DFT results

Formula, Symmetry, Case, Functional, Remark, Result, lab value
Fe5Rh, C2/m, -, mBEEF, -, net magnetic moment 2.46 μB per atom, -
Cd2Hg2ZnTe5, R3m, -, HISS, -, theoretical smallest direct gap 0.962 eV, -
gallium vanadate (GaVO4), I-4, -, DFT (PBEsol), -, shear modulus (Hill average) 8.05 GPa; Young's modulus (Hill average) 18.49 GPa; elastic constant C11 31.21 GPa; elastic constant C12 -16.00 GPa; elastic constant C13 5.87 GPa, -
Tl2NaInF6, I4/m, -, DFT (PBEsol), without LO-TO splitting, highest zone-center phonon frequency 484 cm⁻¹, -
Zr2HgI2Br2, C2/m, -, r2SCAN meta-GGA, -, density 5.658 g/cm³; mean distance to the nearest neighbour 2.961 Å; lattice constant a 19.50 Å; lattice constant b 3.641 Å; lattice constant c 6.622 Å; β of the conventional cell 95.97 °, -
MgZn3Se3Te, R3m, -, r2SCAN meta-GGA, -, hole mass (harmonic mean over directions) 0.313 m_e, -
Cs2LiIrCl6, Fm-3m, -, HSE12s, -, bulk modulus 23 GPa, -
ordered Al0.5Ga0.5N, Pmn2_1, -, DFT (PBEsol), -, volume 10.9 Å³ per atom, -
strontium zinc oxide (SrZnO2), Pnma, pressure: 8 GPa, r2SCAN meta-GGA, -, lowest optical phonon at the zone centre (negative if imaginary) 35.42 cm⁻¹, -
LaCuAlSi2, I-4m2, -, DFT (PBEsol), -, "elastic constant C33 144.6 GPa; elastic constant C44 38.86 GPa; Drude plasma energy (mean over directions) 4.826 eV; Drude plasma energy (in the basal plane) 3.888 eV; Drude plasma energy (along c) 6.295 eV; resistivity times mean free path, ρλ (mean over directions) 13.65 10⁻¹⁶ Ω m²", -
L12 MnPd3, -, -, revTPSS, -, volume 14.4 Å³ per atom, MnPd3 (I4/mmm): volume 14.83 Å³/atom (diffraction)
AuCu2SbS4, I-42m, +1% uniaxial strain along [001], HSEsol, doubtful, theoretical band gap 0.48 eV, -